beryllium cadmium tin arsenide BeCdSn$_2$As$_4$ in I-4, tetragonal, (100) face, 8.7 Å film by r2SCAN => γ$_{surf}$ 0.81 J m-2
strontium rhodium boride Sr$_3$Rh$_8$B$_6$ in Fmmm, orthorhombic by r2SCAN => a 5.578 Å, cell parameter along the b axis 9.960 Å, c-axis length 17.10 Å [expt.: a = 5.572, b = 9.921, c = 17.118 Å (diffraction, on the paper's own axes)]
intermetallic Ta$_2$MoGa in P4/mmm, tetragonal, (110) face, 4.7 Å film by PBEsol => γ$_{surf}$ 2.12 J m-2
Janus SSeSn, neutral Sn antisite on the Se site (Sn$_{Se}$), 27-atom cell, from the pure elements by optB88-vdW (remark: doubtful: it includes the strain energy of another functional's geometry) => E$_{form}$ 0.80 eV